Calculated properties

compound & space group & method & est. first 4f-to-5d transition energy of Ce(III) in absorption [eV] \\
\hline
rhombohedral B3GdN6Sr3 & No. 166 & PBEsol ΔSCF, scaled to measurement & 2.24 \\